DFT results

HfCrC (P3m1) by HSE12 => volume 14.1 Å³ per atom
MoRh2 (Cmcm) by OFR2 => density of states within about 0.2 eV of the Fermi level 0.730 states/eV per atom
B5P2As2Sb (R3m) by PBEsol => hole mass (harmonic mean over directions) 0.319 m_e, shear modulus (Hill average) 125.4 GPa, Young's modulus (Hill average) 290.0 GPa, elastic constant C11 317.7 GPa, elastic constant C12 56.62 GPa
CsAuS2 (P4/mbm) by PET-MAD-S 1.6+D3(BJ) (machine-learned potential) => shear modulus (Hill average) 14.93 GPa, Young's modulus (Hill average) 38.48 GPa, elastic constant C11 38.99 GPa, elastic constant C12 19.02 GPa, elastic constant C13 14.18 GPa, elastic constant C33 127.1 GPa
Mg4BiSbN6 (Cm) by HSE06 => calculated band gap 2.03 eV
Sr3SeTe2 (P-3m1) by PBEsol => long-wavelength refractive index (mean over directions) 2.450, birefringence (extraordinary less ordinary index) -0.007
HfZrV2Si2 (I4mm) by r²SCAN (remark: without LO-TO splitting) => top optical phonon 381 cm⁻¹
ordered GaTe0.5Se0.5 (P-6m2), +2.4% [11-20] uniaxial strain, lateral dimensions fixed by r²SCAN+D3(BJ) => calculated smallest direct gap 0.416 eV [experimental value: GaTe0.5Se0.5 (alloy, monoclinic, C2/m): band gap 1.8 eV (nanostructure, photoluminescence)]